DFT results

Calculations on CaAgCuSi2 in I-4m2 (under an applied pressure of 3 GPa) with GGA-PBEsol (remark: without LO-TO splitting) yield a highest optical phonon frequency at Γ of 462 cm-1.

Calculations on Ga3AlAs2Sb2 in Pmm2 with GGA-PBEsol (remark: without LO-TO splitting) yield a highest optical phonon frequency at Γ of 345 cm-1.

With r²SCAN, we obtain for Ca3SeC3 in Cmmm (remark: without LO-TO splitting) a highest optical phonon frequency at Γ of 1681 cm-1.

With GGA-PBEsol, we obtain for Ag6TeSe6 in R-3m (remark: without LO-TO splitting) a highest optical phonon frequency at Γ of 209 cm-1.

Calculations on BaCaCdP2 in Cmc21 with PET-MAD-S 1.6 (machine-learned potential) (remark: without LO-TO splitting) yield a highest optical phonon frequency at Γ of 272 cm-1.

Calculations on MgCu2Se2 in R-3m with r²SCAN (remark: without LO-TO splitting) yield a highest optical phonon frequency at Γ of 305 cm-1.

Calculations on Cl3F in Cmc21 with PET-OMAD-S+D3(BJ) (machine-learned potential) (remark: without LO-TO splitting) yield a highest optical phonon frequency at Γ of 540 cm-1.

Calculations on Co2MnNiB2 in Fmm2 (+2.25% shear, axes [001] and [100]) with GGA-PBEsol (remark: without LO-TO splitting) yield a highest optical phonon frequency at Γ of 563 cm-1.

With HISS, we obtain for WCo2Ni in I4/mmm (remark: without LO-TO splitting) a highest optical phonon frequency at Γ of 288 cm-1.

With r²SCAN, we obtain for SrAg2PbCl6 in R-3 (uniaxially strained by +1.5% along [1-100]) (remark: without LO-TO splitting) a highest optical phonon frequency at Γ of 227 cm-1.

With PET-OMat-S (machine-learned potential), we obtain for orthorhombic copper germanide ((001) in-plane biaxial strain of -1.5%) (remark: without LO-TO splitting) a highest optical phonon frequency at Γ of 250 cm-1.

With PET-MAD-S 1.6 (machine-learned potential), we obtain for cubic stannic oxide in Pa-3 (+2.25% shear, axes [110] and [001]) (remark: without LO-TO splitting) a highest optical phonon frequency at Γ of 664 cm-1. In the lab, unstrained SnO2 (P42/mnm) shows a highest zone-centre phonon of 781 cm⁻¹ (Raman).

Calculations on Lu2MoO6 in I-42m with GGA-PBEsol (remark: without LO-TO splitting) yield a highest optical phonon frequency at Γ of 947 cm-1.

With r²SCAN, we obtain for AlInGa2N2As2 in Pm ((001) in-plane biaxial strain of +3%) (remark: without LO-TO splitting) a highest optical phonon frequency at Γ of 555 cm-1.

With r²SCAN, we obtain for Mg2Cd3S4Te in R3m (same cell size and shape as Mg2Zn3S4Te) (remark: without LO-TO splitting) a highest optical phonon frequency at Γ of 467 cm-1.

With GGA-PBEsol, we obtain for Sr2PtZn3 in R-3m (remark: without LO-TO splitting) a highest optical phonon frequency at Γ of 157 cm-1.

With HSE, we obtain for niobium digermanide in I4/mmm (same cell size and shape as VGe2) (remark: without LO-TO splitting) a highest optical phonon frequency at Γ of 267 cm-1.

With HSE, we obtain for chromium gallium carbide in C2/m (remark: doubtful; without LO-TO splitting) a highest optical phonon frequency at Γ of 496 cm-1.

With GGA-PBEsol, we obtain for MgZnO2 in P-6m2 (uniaxially strained by +2.4% along [1-100]) (remark: without LO-TO splitting) a highest optical phonon frequency at Γ of 499 cm-1.

With GGA-PBEsol, we obtain for Sc2ZrN3 in Immm (uniaxially strained by -1.5% along [010]) (remark: without LO-TO splitting) a highest optical phonon frequency at Γ of 549 cm-1.

With GGA-PBEsol, we obtain for NbCoGa2 in P4/mmm (-1% uniaxial strain along [100]) (remark: without LO-TO splitting) a highest optical phonon frequency at Γ of 255 cm-1.

With MEAM (force field), we obtain for beta-cobalt aluminide (+2.4% shear, axes [110] and [001]) (remark: without LO-TO splitting) a highest optical phonon frequency at Γ of 324 cm-1.

Calculations on tantalum(V) oxide in Cmmm with GGA-PBEsol (remark: without LO-TO splitting) yield a highest optical phonon frequency at Γ of 855 cm-1.

Calculations on VCrIr3Mn3 in P-6m2 (uniaxially strained by +2% along [11-20]) with SevenNet-l3i5 (machine-learned potential) (remark: without LO-TO splitting) yield a highest optical phonon frequency at Γ of 322 cm-1.